FeRh2In intermetallic in Fm-3m, no. 225
functional: r2SCAN meta-GGA
a-axis length: 6.206 Å
D_calc: 10.46 g/cm3
mean nearest-neighbour distance: 2.687 Å
shortest interatomic distance: 2.687 Å

Rb, (001) surface slab, with a thickness of about 11 Å
functional: GGA-PBEsol
a-axis length: 5.693 Å
mean nearest-neighbour distance: 4.860 Å
distance between the outermost atomic planes: 8.202 Å

K2LiGaAs2 in Cmce
functional: r2SCAN meta-GGA
a-axis length: 12.46 Å
cell parameter along the b axis: 15.31 Å
c-axis length: 6.230 Å
observed: a = 12.445, b = 15.243, c = 6.232 Å (diffraction, on the paper's own axes)

Y3Pd2 intermetallic in R-3, no. 148
functional: r2SCAN meta-GGA
a-axis length: 8.775 Å
c-axis length: 16.55 Å

CsPS3 in Immm, no. 71
functional: HSE06 hybrid DFT
a-axis length: 7.321 Å
cell parameter along the b axis: 9.339 Å
c-axis length: 9.661 Å
D_calc: 2.615 g/cm3
mean nearest-neighbour distance: 2.351 Å
average bond length from P to its 4 closest atoms: 2.049 Å

Ti6RuCo3Cu2 intermetallic in P4mm, no. 99
functional: r2SCAN meta-GGA
remark: doubtful
a-axis length: 3.029 Å
c-axis length: 18.17 Å

RhPtAg intermetallic in P4/nmm, no. 129, Ni_Pt defect, 12.5% Ni substitution
functional: r2SCAN meta-GGA
a-axis length: 2.748 Å
c-axis length: 12.04 Å
⟨dNN⟩ (dopant site, 12-fold coordination): 2.761 Å
relative change in volume per atom: -1.093 %

ordered Hf0.5Zr0.5C in P3m1, no. 156, Ti_Zr defect (site 2 of 3), on 1 of 9 sublattice sites
functional: r2SCAN meta-GGA
a-axis length: 3.294 Å
c-axis length: 16.13 Å
⟨dNN⟩ (dopant site, 6-fold coordination): 2.285 Å
relative change in volume per atom: -1.176 %

ordered Ba0.75Sr0.25 in P-6m2, no. 187, Lu_Ba defect (next to 12 Ba), on 1 of 27 sublattice sites
functional: r2SCAN meta-GGA
a-axis length: 4.411 Å
c-axis length: 14.59 Å
⟨dNN⟩ (dopant site, 12-fold coordination): 4.300 Å
relative change in volume per atom: -2.925 %

BaAu2GaAl intermetallic in I-4m2, no. 119
functional: r2SCAN meta-GGA
a-axis length: 4.490 Å
c-axis length: 11.54 Å

double perovskite Sr2CaWO6 in P2_1/c, no. 14, Lu_Sr defect, on 1 of 8 sublattice sites
functional: r2SCAN meta-GGA
a-axis length: 5.713 Å
cell parameter along the b axis: 5.870 Å
c-axis length: 9.929 Å
⟨dNN⟩ (dopant site, 8-fold coordination): 2.481 Å
relative change in volume per atom: -1.403 %

ordered AgGe0.5Si0.5Te2 in Fmm2, no. 42
functional: GGA-PBEsol
a-axis length: 8.255 Å
cell parameter along the b axis: 9.771 Å
c-axis length: 11.72 Å

VCo3 in Pm-3m, Au substituting for Co, 1 in 24
functional: r2SCAN meta-GGA
a-axis length: 3.502 Å
⟨dNN⟩ (dopant site, 12-fold coordination): 2.553 Å
relative change in volume per atom: 2.285 %

MgSc2Au4Al intermetallic in R-3m, no. 166, Sn_Mg defect, on 1 of 4 sublattice sites
functional: r2SCAN meta-GGA
a-axis length: 4.680 Å
c-axis length: 22.89 Å
⟨dNN⟩ (dopant site, 8-fold coordination): 3.000 Å
relative change in volume per atom: 0.731 %

NbCrN in P4/nmm, W substituting for Nb, 1 in 8
functional: r2SCAN meta-GGA
a-axis length: 2.998 Å
c-axis length: 7.354 Å
⟨dNN⟩ (dopant site, 5-fold coordination): 2.162 Å
relative change in volume per atom: -0.596 %

L12 CrPd3 in Pm-3m
functional: r2SCAN meta-GGA
a-axis length: 3.894 Å

Co3PdNi4 intermetallic in R3m, no. 160, Au_Ni defect (site 3 of 4), 25% Au substitution
functional: r2SCAN meta-GGA
a-axis length: 2.611 Å
c-axis length: 50.02 Å
⟨dNN⟩ (dopant site, 12-fold coordination): 2.687 Å
relative change in volume per atom: 9.198 %

yttrium indium oxide (Y3InO6) in R-3, no. 148, Hg_In defect (site 2 of 2), on 1 of 4 sublattice sites
functional: r2SCAN meta-GGA
a-axis length: 9.549 Å
c-axis length: 11.10 Å
⟨dNN⟩ (dopant site, 6-fold coordination): 2.310 Å
relative change in volume per atom: 0.948 %

tantalum palladium telluride (TaPd6Te) in P4/mmm, no. 123
functional: r2SCAN meta-GGA
a-axis length: 3.970 Å
c-axis length: 8.200 Å

TiTaC2 in P2/m
functional: r2SCAN meta-GGA
a-axis length: 5.390 Å
cell parameter along the b axis: 3.118 Å
c-axis length: 7.634 Å

cesium actinium telluride (CsAcTe2) in R-3m, no. 166
functional: HSE06 hybrid DFT
a-axis length: 4.898 Å
c-axis length: 26.82 Å
D_calc: 5.500 g/cm3
mean nearest-neighbour distance: 3.487 Å
shortest interatomic distance: 3.355 Å

Zr4AuN3 in P63/mmc
functional: r2SCAN meta-GGA
a-axis length: 3.267 Å
c-axis length: 24.67 Å

ScNiSn intermetallic, (100) surface slab, with a thickness of about 10 Å
functional: GGA-PBEsol
a-axis length: 4.318 Å
cell parameter along the b axis: 7.411 Å
mean nearest-neighbour distance: 2.569 Å
distance between the outermost atomic planes: 9.850 Å

lanthanum selenide (LaSe2) in C2/m, no. 12
functional: GGA-PBEsol
a-axis length: 7.214 Å
cell parameter along the b axis: 13.66 Å
c-axis length: 4.289 Å

In3NSb2 in I-4m2, no. 119, Cd_In defect (next to 4 Sb), on 1 of 15 sublattice sites
functional: r2SCAN meta-GGA
a-axis length: 4.229 Å
c-axis length: 18.25 Å
⟨dNN⟩ (dopant site, 4-fold coordination): 2.736 Å
relative change in volume per atom: -0.406 %

tungsten molybdenum nitride (W2MoN3) in P-6m2, no. 187
functional: GGA-PBEsol
a-axis length: 2.846 Å
c-axis length: 8.583 Å

copper germanide (Cu5Ge) in C2/m, no. 12
functional: r2SCAN meta-GGA
a-axis length: 8.098 Å
cell parameter along the b axis: 3.687 Å
c-axis length: 5.123 Å

Cu2HgGeS2Se2 in Fmm2, no. 42
functional: r2SCAN meta-GGA
a-axis length: 7.968 Å
cell parameter along the b axis: 8.006 Å
c-axis length: 10.79 Å
D_calc: 6.004 g/cm3
mean nearest-neighbour distance: 2.348 Å
shortest interatomic distance: 2.273 Å

SiSSe in P2_1/c, no. 14
functional: HSE06+D3
a-axis length: 6.787 Å
cell parameter along the b axis: 7.826 Å
c-axis length: 6.188 Å
D_calc: 2.944 g/cm3
mean nearest-neighbour distance: 2.175 Å
∠(a, c) of the conventional cell: 107.2 degrees
observed: SiSSe (phase not stated): density 2.67 g/cm³ (orthorhombic, shock-synthesised, X-ray density)

FeCo3Ga4 in P4/mmm, Al substituting for Ga (next to 4 Co and 4 Fe), 12.5% Al
functional: r2SCAN meta-GGA
remark: doubtful: the cells may be in different spin or electronic states, so their differences needn't come from the stated change
a-axis length: 2.897 Å
c-axis length: 11.29 Å
⟨dNN⟩ (dopant site, 8-fold coordination): 2.500 Å
relative change in volume per atom: -1.000 %

TiMo5PtAl in Pmm2
functional: r2SCAN meta-GGA
a-axis length: 4.962 Å
cell parameter along the b axis: 4.998 Å
c-axis length: 4.965 Å

Sc2S2BrI in Pmm2
functional: HSE06+D3
a-axis length: 3.830 Å
cell parameter along the b axis: 5.074 Å
c-axis length: 8.744 Å
D_calc: 3.526 g/cm3
mean nearest-neighbour distance: 2.627 Å
average layer-to-layer distance: 8.744 Å